First-principles data

Formula & Symmetry & System & Theory & Result & experimental value \\
\hline
SrAg4Sb2 & R-3m, rhombohedral & - & DFT (r2SCAN) & unit cell dimension a 4.749 angstrom; unit-cell parameter c 25.35 angstrom & a = 4.74, c = 25.029 Å (trigonal CaCu4P2-type, hexagonal setting, X-ray diffraction) \\
Ba2YRuO6 & Fm-3m & - & DFT (PBEsol) & unit cell dimension a 8.312 angstrom & a = 8.338 Å (295 K, powder X-ray diffraction) \\
defect chalcopyrite zinc indium selenide & - & - & DFT (PBEsol) & unit cell dimension a 5.679 angstrom; unit-cell parameter c 11.51 angstrom & a = 5.711, c = 11.42 Å (defect chalcopyrite, 298 K) \\
Ga3As2Bi & Cm, monoclinic & substitutional Ge impurity at the As site (Ge(As)) (site 1 of 4), x_Ge = 25% & DFT (PBE) & unit cell dimension a 22.23 angstrom; cell length b 4.129 angstrom; unit-cell parameter c 7.404 angstrom; average nearest-neighbor distance at the 4-coordinate dopant site 2.478 angstrom; per-atom volume change ΔV/V0 -0.058 % & - \\
InGa3Se4 & P3m1 & Sn substituting for Ga (site 3 of 3), 16.7% Sn & PBE+D3(BJ) & unit cell dimension a 3.852 angstrom; unit-cell parameter c 16.37 angstrom; average nearest-neighbor distance at the 4-coordinate dopant site 2.743 angstrom; per-atom volume change ΔV/V0 2.313 % & - \\
WSiC2 & P3m1, trigonal & substitutional Al impurity at the Si site (Al(Si)) (site 2 of 2), sublattice concentration 1/8 & DFT (PBE) & unit cell dimension a 3.141 angstrom; unit-cell parameter c 11.07 angstrom; average nearest-neighbor distance at the 4-coordinate dopant site 2.012 angstrom; per-atom volume change ΔV/V0 1.004 % & - \\
WSSe & - & substitutional Cl impurity at the S site (Cl(S)) in a sheet, sublattice concentration 1/12 & DFT (PBE) & unit cell dimension a 3.261 angstrom; vertical distance between the top and bottom atoms 3.325 angstrom; average nearest-neighbor distance at the 3-coordinate dopant site 2.524 angstrom; ΔA_atom/A_atom 0.535 % & - \\
silver subfluoride (Ag2F) & - & - & DFT (r2SCAN) & unit cell dimension a 2.994 angstrom; unit-cell parameter c 5.727 angstrom & a = 2.977, c = 5.688 Å (20 K, neutron powder diffraction) \\
Mo6AlPt & Pm-3, cubic & - & DFT (PBEsol) & unit cell dimension a 4.943 angstrom & - \\
columbite titanium dioxide & - & substitutional Ga impurity at the Ti site (Ga(Ti)), x_Ga = 12.5% & DFT (r2SCAN) & unit cell dimension a 4.532 angstrom; cell length b 5.527 angstrom; unit-cell parameter c 4.908 angstrom; average nearest-neighbor distance at the 6-coordinate dopant site 1.985 angstrom; per-atom volume change ΔV/V0 0.228 % & - \\
CaMgF4 & P4/mmm, tetragonal & - & DFT (PBE) & unit cell dimension a 3.707 angstrom; unit-cell parameter c 5.318 angstrom & - \\
InGa3Se2S2 & P3m1, trigonal & - & PBE+D3(BJ) & unit cell dimension a 3.747 angstrom; unit-cell parameter c 15.90 angstrom & - \\
SnSiO4 & Cmmm, orthorhombic & substitutional N impurity at the O site (N(O)) (4-fold site), x_N = 6.25% & DFT (r2SCAN) & unit cell dimension a 6.262 angstrom; cell length b 6.450 angstrom; unit-cell parameter c 2.954 angstrom; average nearest-neighbor distance at the 4-coordinate dopant site 2.057 angstrom; per-atom volume change ΔV/V0 0.938 % & - \\
ZrTiPt6 & P63/mmc & Mn substituting for Ti, 1 in 4 & DFT (PBEsol) & unit cell dimension a 5.582 angstrom; unit-cell parameter c 9.102 angstrom; average nearest-neighbor distance at the 12-coordinate dopant site 2.803 angstrom; per-atom volume change ΔV/V0 -0.094 % & - \\
ZrTiN2 & P3m1, trigonal & substitutional Nb impurity at the Zr site (Nb(Zr)), sublattice concentration 1/9 & DFT (PBEsol) & unit cell dimension a 3.035 angstrom; unit-cell parameter c 5.251 angstrom; average nearest-neighbor distance at the 6-coordinate dopant site 2.192 angstrom; per-atom volume change ΔV/V0 -0.720 % & - \\
InGaAl2P4 & Pm & Sn substituting for In, 1 in 4 & DFT (PBE) & unit cell dimension a 6.896 angstrom; cell length b 3.962 angstrom; unit-cell parameter c 6.883 angstrom; average nearest-neighbor distance at the 4-coordinate dopant site 2.558 angstrom; per-atom volume change ΔV/V0 0.403 % & - \\
TaWS2Se2 & P-6m2, hexagonal & substitutional As impurity at the S site (As(S)), x_As = 25% & PBE+D3(BJ) & unit cell dimension a 3.251 angstrom; unit-cell parameter c 12.65 angstrom; average nearest-neighbor distance at the 3-coordinate dopant site 2.789 angstrom; per-atom volume change ΔV/V0 0.132 % & - \\
SrTiO3 (STO) & R3m, rhombohedral & substitutional vanadium impurity at the Ti site, x_V = 14.3% & DFT (PBEsol) & unit cell dimension a 5.490 angstrom; unit-cell parameter c 6.726 angstrom; average nearest-neighbor distance at the 6-coordinate dopant site 1.906 angstrom; per-atom volume change ΔV/V0 -1.010 % & - \\
Hf4N3 & Fmmm, orthorhombic & - & DFT (PBE) & unit cell dimension a 6.398 angstrom; cell length b 6.402 angstrom; unit-cell parameter c 9.110 angstrom; volumetric mass density 13.46 g/cm3; average distance from each atom to its closest neighbor 2.228 angstrom; mean interatomic distance between nitrogen and its 6 nearest neighbouring atoms 2.258 angstrom & - \\
Ti3CN2 & P-3m1 & - & DFT (r2SCAN) & unit cell dimension a 3.019 angstrom; unit-cell parameter c 7.401 angstrom & - \\
CuBiOTe & P4/nmm & Sb substituting for Te, 1 in 8 & DFT (PBE) & unit cell dimension a 4.046 angstrom; unit-cell parameter c 9.828 angstrom; average nearest-neighbor distance at the 4-coordinate dopant site 2.640 angstrom; per-atom volume change ΔV/V0 0.236 % & - \\
GeBi2Te4 & R3m & - & rev-vdW-DF2 & unit cell dimension a 4.354 angstrom; unit-cell parameter c 41.67 angstrom; volumetric mass density 7.289 g/cm3; average distance from each atom to its closest neighbor 3.041 angstrom; mean layer spacing 13.89 angstrom & GeBi2Te4 (hexagonal, R-3m): density 7.54 g/cm³ \\
InMnPCl & R3m, rhombohedral & - & rev-vdW-DF2 & unit cell dimension a 3.289 angstrom; unit-cell parameter c 25.64 angstrom; volumetric mass density 4.897 g/cm3; average distance from each atom to its closest neighbor 2.560 angstrom; mean layer spacing 8.547 angstrom & - \\
Si2GeN4 & P2_1/m, monoclinic & substitutional S impurity at the N site (S(N)) (site 2 of 4), x_S = 6.25% & DFT (PBE) & unit cell dimension a 8.013 angstrom; cell length b 3.045 angstrom; unit-cell parameter c 7.875 angstrom; average nearest-neighbor distance at the 3-coordinate dopant site 2.235 angstrom; per-atom volume change ΔV/V0 5.396 % & - \\